DFT results

Task: estimate the HSE result for AgAl5 in P-1, #2.
Answer: calculated energy band gap 0.00 eV

Task: estimate the WC result for KInO2 in P-3m1, #164.
Answer: calculated minimum direct band gap 2.307 eV

Task: estimate the AM05 result for MgYAu2Zn2 in P-3m1, #164.
Answer: formation enthalpy -0.55 eV per atom

Q: What does AM05 give for BiSbO4 in I4_1/a, #88?
A: The volume is 13.5 Å^3/atom.
Experiment gives BiSbO4 (C2/c) a volume of 12.86 Å³/atom (293 K, diffraction).

Task: estimate the LDA result for RbLiZnF6 in P312, #149.
Answer: volume 13.8 Å^3/atom

Task: estimate the r²SCAN result for K2NbRuO6 in P4/mmm, #123.
Answer: formation enthalpy -2.06 eV per atom

Task: estimate the GGA-PBEsol result for vacancy-ordered double perovskite Rb2SeBr6.
Answer: formation enthalpy -1.10 eV per atom

Task: estimate the PET-OMAD-S+D3(BJ) (machine-learned potential) result for hexagonal CrSi2 (-1.2% axial strain in the [0001] direction).
Answer: mean κ_lat (T = 300 K) 30.57 W/mK, lattice contribution to the thermal conductivity normal to the c axis at room temperature 28.25 W/mK, lattice thermal conductivity in the c direction at room temperature 35.22 W/mK and Tr(κL)/3 at room temperature with zero isotopic mass variance 31.98 W/mK
In the lab, unstrained CrSi2 (P6222) shows a thermal conductivity of 6 W/(m K) (ceramic, 298 K, pressed and sintered), a thermal conductivity of 10.5 W/(m K) (single crystal, in the basal plane, 300 K, less the electrons' part) and a thermal conductivity of 14.5 W/(m K) (single crystal, along c, 300 K, less the electrons' part).

Task: estimate the GGA-PBEsol result for TiNb3Ru in R3m.
Answer: volume 16.2 Å^3/atom

Q: What does TASK give for CsH2As in C2?
A: The harmonic average of the effective mass of holes over crystal directions is 0.795 m0.

Task: estimate the r²SCAN result for Pb4STe3 in R3m.
Answer: volume 42.7 Å^3/atom

Task: estimate the rSCAN result for AlBP2 in P3m1, #156 (at p = 1.5 GPa).
Answer: volume 15.7 Å^3/atom

Task: estimate the r²SCAN result for WPd2 in Immm, #71.
Answer: volume 14.9 Å^3/atom

Task: estimate the GW (G₀W₀@r2SCAN) result for Sc2SSeTe in P2_1/m, #11.
Answer: calculated minimum direct band gap 1.774 eV

Task: estimate the WC result for BaLi2Se2 in I4/mmm, #139.
Answer: conduction-band effective mass 0.43 m0

Q: What does r2SCAN+D4 give for CdLuNO in Pmma, #51 (remark: doubtful)?
A: The static relative permittivity is 18.5.